Simulation summary

We ran DFT (PBEsol) on MgNi₅Sn [P4/mmm] (in the MgPd₅Sn lattice) and found that its net magnetic moment μ is 0.2 μ_B/atom. We ran MACE-MPA-0 (machine-learned potential) on Cr₃Ga₂ [P4/mbm] (remark: not the ground state) and found that its formation energy from the elements is 0.2 eV/atom. We ran rMS-RPBEl on GeSi₃C₃Sn [P3m1] (under uniaxial strain of -2% in the [0001] direction) (remark: doubtful) and found that its energy relative to the unstrained structure is 5.085 meV/atom. When LN-type zinc metastannate (uniaxial strain ∥ [11̄00]: +3.6%, transverse dimensions constant) is calculated with rigid-ion Morse (force field), the energy relative to the unstrained structure is 12.88 meV/atom and the uniaxial normal stress (compression negative) is 10.01 GPa. When Sr2OTe [P4/nmm] is calculated with evGW0@r2SCAN, the computed band gap is 3.5 eV. We ran DFT (PBEsol) on ordered HgTe₀.₅S₀.₅ [P1] (under uniaxial strain of +3.6% in the [100] direction) and found that its distance from Hg to its farthest first-shell neighbor is 3.200 Å and its ⟨ε⊥⟩ is -0.849 %. We ran DFT (r2SCAN) on SnB₂VO₆ [R3̄] (under uniaxial strain of -0.8% in the [0001] direction) and found that its maximum site-projected spin moment is 1.064 μ_B, its energy relative to the unstrained structure is 0.276 meV/atom and its uniaxial normal stress (compression negative) is -0.701 GPa. When TaTi2Si2C5 [P3m1] is calculated with SOGGA11, the average DOS within approximately ±0.2 eV of the Fermi level is 0.377 states/eV per atom. We ran hybrid DFT (HSE06) on VMo₈ [I4/mmm] and found that its V/N is 15 Å³/atom. We ran BLYP on Mg₅ZnSe₃Te₃ [P3m1] (under biaxial strain of +1.5% in the (112̄0) plane, other dimensions fixed) and found that its me* is 0.16 m_0. When γ-CsPbI3 [Pnma] is calculated with DFT-LDA, the computed band gap is 2.4 eV. We ran SevenNet-l3i5 (machine-learned potential) on Cr₂Ir₃ [I4/mmm] and found that its softest optical mode frequency at q = 0 (negative if unstable) is 84.80 cm^-1. When ZrSc2Ti3Sn3 [Amm2] is calculated with DFT (PBEsol), the Debye temperature from elastic constants is 331.6 K. We ran DSH on SiSeS [Pbcm] (Pbcm chemical order, 33% hetero-pairs) and found that its computed minimum direct band gap is 4.527 eV. We ran DFT (r2SCAN) on VMoNi₈ [P4/m] (under uniaxial strain of +0.8% in the [100] direction) and found that its average DOS within approximately ±0.2 eV of the Fermi level is 1.107 states/eV per atom, its energy relative to the unstrained structure is 0.350 meV/atom and its uniaxial normal stress (compression negative) is 1.428 GPa. We ran DFT (PBEsol) on PbBF₅ [Pmn2₁] and found that its computed minimum direct band gap is 5.517 eV. When Ca₂HgO₃ [Immm] is calculated with DFT (PBEsol) (remark: doubtful), the harmonic mean of the directional hole effective masses is 1.023 m_0. We ran PET-MAD-S 1.6 (machine-learned potential) on Cs2GeCl2At2 [I4/mmm] (on the lattice of Cs2SnCl2At2) and found that its elastic constant C11 is 17.28 GPa, its elastic constant C12 is 10.38 GPa, its elastic constant C13 is 1.01 GPa, its elastic constant C33 is 17.22 GPa and its elastic constant C44 is -1.17 GPa. When MgTiFe4 [F-43m] is calculated with EAM (force field), the bulk modulus is 158 GPa. We ran DFT (PBEsol) on CdTiO3 [Pnma] and found that its V/N is 11 Å³/atom. Experiment gives CdTiO3 (Pna21) a volume of 11.03 Å³/atom (diffraction). When chromium ditelluride (CrTe₂) [Pnnm] (+1% isotropic strain within the (001) plane) is calculated with MACE-MPA-0 (machine-learned potential) (remark: not the ground state), the energy relative to the unstrained structure is 1.734 meV/atom and the ⟨σ∥⟩ (tension positive) is 1.070 GPa. We ran vdW-DF-cx on α-lead(II) oxide (shear strain of +4.5% between the [100] and [001] directions) and found that its computed minimum direct band gap is 2.001 eV. Experiment gives unstrained PbO (P4/nmm) a smallest direct gap of 2.84 eV (300 K, optical absorption). When TaMnNi5Rh [Pmmm] (-0.8% uniaxial strain along [010]) is calculated with DFT (PBEsol), the average DOS within approximately ±0.2 eV of the Fermi level is 0.771 states/eV per atom, the spin polarization P close to the Fermi level is 6.44 %, the maximum site-projected spin moment is 3.299 μ_B, the energy relative to the unstrained structure is 0.751 meV/atom and the uniaxial normal stress (compression negative) is -2.391 GPa. We ran r2SCAN-L on CoPd [Pmma] (at p = 20 GPa) and found that its average DOS within approximately ±0.2 eV of the Fermi level is 0.923 states/eV per atom, its average band velocity magnitude at EF is 3.105 10⁵ m/s, its spin polarization P close to the Fermi level is -75.12 % and its maximum site-projected spin moment is 1.902 μ_B. Experiment gives CoPd (alloy, Fm-3m) at ambient pressure an ordered moment of 2 μB (for Co, neutron diffuse scattering). When Pd₂Ni₂Al [I4/mmm] is calculated with WC (remark: doubtful: it includes the strain energy of another functional's geometry), the formation energy from the elements is -0.4 eV/atom. We ran optB88-vdW on Ba₂Ir₃O₈ [C2/m] (remark: doubtful: it includes the strain energy of another functional's geometry) and found that its formation energy from the elements is -1.8 eV/atom. We ran PBEsol+DMFT on ordered ScMn₂Si₀.₅Ge₀.₅C [Amm2] (shear strain of +4.5% between the [100] and [001] directions) and found that its maximum long-time d-shell magnetic moment in the paramagnetic phase is 1.130 μ_B, its largest instantaneous d-electron local moment is 2.210 μ_B and its effective mass enhancement is 2.343. We ran DFT (PBEsol) on BaNbO₃ [P6₃/mmc] and found that its average DOS within approximately ±0.4 eV of the Fermi level is 0.224 states/eV per atom. When Ba₂PbS₃ [P3̄m1] is calculated with DFT (r2SCAN) (remark: doubtful), the harmonic mean of the directional hole effective masses is 0.558 m_0. We ran MS1 on Hf₂TiN [Cmmm] (in the Hf₂ZrN lattice) and found that its average DOS within approximately ±0.2 eV of the Fermi level is 0.552 states/eV per atom and its average band velocity magnitude at EF is 3.244 10⁵ m/s. When CuGe4Se3Te2 [I4mm] is calculated with DFT (PBEsol), the average DOS within approximately ±0.2 eV of the Fermi level is 0.402 states/eV per atom. We ran r2SCAN+D3(BJ) on VMo₃S₇Se [P3m1] and found that its average DOS within approximately ±0.4 eV of the Fermi level is 0.104 states/eV per atom, its spin polarization P close to the Fermi level is -45.62 % and its maximum site-projected spin moment is 0.955 μ_B.